DFT results

Task: estimate the PBEsol result for BaTiO3 in Amm2.
Answer: unit cell dimension a 3.956 Å, b 5.673 Å and unit cell dimension c 5.696 Å
In experiments on it, a = 3.99, b = 5.669, c = 5.682 Å (diffraction, on the paper's own axes).

Q: What does HSE06 give for neutral O$_{\mathrm{i}}$ in Sc$_{3}$In$_{2}$N$_{5}$ in #12 (30-atom cell)?
A: The calculated maximum bandgap in the neighbourhood of the Fermi energy is 2.293 eV and the calculated electronic gap between occupied and empty levels is 2.293 eV.

Q: What does PBE+D3(BJ) give for Bi$_{2}$Nb$_{2}$Te$_{3}$Se$_{5}$ in #6 (remark: doubtful: the cell and its end members may not have kept one structure)?
A: The formation energy referenced to the Pmn21 phases of BiNbTe$_{4}$ and BiNbSe$_{4}$ is 4.366 meV per atom.

Task: estimate the PBE+D3 result for S$_{\mathrm{Br}}$ (next to 3 Pb) in Pb$_{2}$SnBr$_{2}$I$_{4}$ in #156 (1 in 8) (remark: doubtful: it includes the strain energy of another functional's geometry).
Answer: ΔE$_{sub}$ 2.26 eV

Q: What does PBEsol give for the InF$_{3}$ (11$\bar{2}$0) surface in #167 (8.1 Å film)?
A: The E$_{vac}$ − E$_{VBM}$ is 9.58 eV.

Q: What does r2SCAN give for the beta-cristobalite SiO$_{2}$ (110) surface in #122 (5.3 Å film)?
A: The ⟨d$_{NN}$⟩ is 1.619 Å, the geometric slab thickness excluding atomic radii is 2.044 Å and the minimum interatomic distance is 1.606 Å.

Task: estimate the PBE result for the ZrTiN$_{2}$ (10$\bar{1}$0) surface in #166 (3.6 Å film).
Answer: surface energy σ 2.49 J/m2

Task: estimate the HSE06@PBE result for the KNa$_{2}$AuO$_{2}$ (001) surface in #58 (5.9 Å film).
Answer: E$_{vac}$ − E$_{CBM}$ 2.07 eV